Within GGA-PBEsol, Cd2Y6Ga3Si (space group I4mm) (remark: without LO-TO splitting) is found to have a highest zone-center phonon of 243 cm⁻¹.
Si2Al3 (space group R-3m) was studied in DFT-LDA, where its density of states within about 0.2 eV of the Fermi level equals 0.388 states/eV per atom.
Within optB86b-vdW, Ag3Sc2Au2Zn (space group P-4m2) is found to have a density of states within about 0.2 eV of the Fermi level of 0.477 states/eV per atom.
Within GGA-PBEsol, Ta2O5 (space group Cmmm) (at 3 GPa) is found to have a computed band gap of 2.13 eV. When Ta2O5 (Amm2) at ambient pressure is measured, the band gap is 4.0 eV (powder, diffuse reflectance).
Within r2SCAN meta-GGA, BaSnO3 (space group Cmcm) is found to have a bulk modulus of 135 GPa. Measurements on BaSnO3 (Pm-3m) find a bulk modulus of 145.87 GPa (ceramic, 298 K, 95% dense, derived from measured E and G).
Rb2HfF6 (space group Fm-3m) was studied in DD-r2SCANH, where its computed band gap equals 13.03 eV.
Lu2Ge2O7 (space group C2/m) was studied in HSE06+BSE, where its refractive index at 589 nm with excitons equals 1.908.
Within DD-r2SCANH, Rb2TeCl4I2 (space group I4/m) is found to have a computed band gap of 3.41 eV.
Within WC, ordered Ba0.5Sr0.5LaAu4 (space group Immm) (remark: doubtful: it includes the strain energy of another functional's geometry) is found to have a formation energy of -0.67 eV per atom.
ordered GaAs0.25P0.25Sb0.5 (space group I-4) was studied in HSE12, where its volume equals 24.8 Å³ per atom.
Within GGA-PBEsol, NbMo2Ru9 (space group P-3m1) is found to have a longitudinal speed of sound in a polycrystal of 6.745 km/s, a transverse speed of sound in a polycrystal of 3.757 km/s and an elastic Debye temperature of 517.1 K.
Al7As4Sb3 (space group R3m) was studied in r2SCAN meta-GGA, where its formation energy equals -0.43 eV per atom.
GeSi3 (space group P2/m) was studied in r2SCAN+rVV10, where its computed smallest direct gap equals 0.788 eV.
Within DFT-LDA, V3Zn4 (space group P6/mmm) is found to have a density of states within about 0.2 eV of the Fermi level of 0.590 states/eV per atom.
Sc3InAl2N6 (space group P-3m1) was studied in HSE06 hybrid DFT, where its computed smallest direct gap equals 3.300 eV.
Within HSE06 hybrid DFT, TaVTi4Ga2 (space group I4/mmm) is found to have a computed band gap of 0.00 eV.
spinel Hf3N4 was studied in HSE06 hybrid DFT, where its computed smallest direct gap equals 2.108 eV. As measured, Hf3N4 (I-43d) has a band gap of 2.05 eV (soft X-ray absorption and emission spectroscopy).
Ga3BP4 (space group Cm) was studied in PET-OMAD-S (machine-learned potential), where its bulk modulus equals 93 GPa.
PdSi2 (space group Fm-3m) was studied in GGA-PBEsol, where its density of states within about 0.4 eV of the Fermi level equals 0.299 states/eV per atom and its highest zone-centre vibration of the computed cell equals 360.8 cm⁻¹.
Within GGA-PBEsol, Ga2GeTe4 (space group C2/m) is found to have a density of states within about 0.2 eV of the Fermi level of 0.293 states/eV per atom.
Within r2SCANh, RuNO2F6 (space group Cmmm) (at 3 GPa) is found to have a computed band gap of 3.07 eV.
Within r2SCAN meta-GGA, ZnIr2Te4 (space group Fd-3m) is found to have an electron effective mass of 0.35 electron masses.
Within vdW-DF2, Y2Sc2InN5 (space group R3m) is found to have a volume of 13.8 Å³ per atom.
Within r2SCAN meta-GGA, MnTl12 (space group Im-3) is found to have a computed band gap of 0.00 eV.
Mg6Te5S (space group P31m) was studied in GGA-PBEsol, where its longitudinal speed of sound in a polycrystal equals 3.916 km/s, its transverse speed of sound in a polycrystal equals 1.827 km/s and its elastic Debye temperature equals 194.4 K.
Within r2SCAN meta-GGA, BaZnGe3 (space group I4mm) is found to have a formation energy of -0.34 eV per atom.
CdZnHg2STe3 (space group Amm2) (-1.6% biaxial strain in the (001) plane) was studied in Stillinger-Weber (force field) (remark: without LO-TO splitting), where its highest zone-center phonon equals 346 cm⁻¹.
Within GGA-PBEsol, ScGaAl2N4 (space group P3m1) (+0.5% uniaxial strain along [0001]) is found to have an energy relative to the unstrained cell of 0.217 meV/atom and a uniaxial stress, positive in tension of 1.207 GPa.
Within LAK, Ti4GaIn (space group P-6m2) is found to have a density of states within about 0.2 eV of the Fermi level of 1.027 states/eV per atom.
Rb2ZrCl2Br4 (space group C2/m) was studied in DD-RSH-CAM, where its computed smallest direct gap equals 5.678 eV.
ordered PbSi0.5Ge1.5 (space group Cm) was studied in r2SCAN meta-GGA, where its lowest optical phonon at the zone centre (negative if imaginary) equals 41.35 cm⁻¹.
Within r2SCAN+rVV10, rhombohedral Al4C3 (space group R-3m) (biaxially strained by -1.5% in the (11-20) plane) is found to have a computed smallest direct gap of 2.306 eV.